Benchmark for C12H6O2Br4 (C2)

Volume: measured: 13.63 Å³/atom (90 K, diffraction) | calculated: r2SCAN+rVV10 13.41 Å³/atom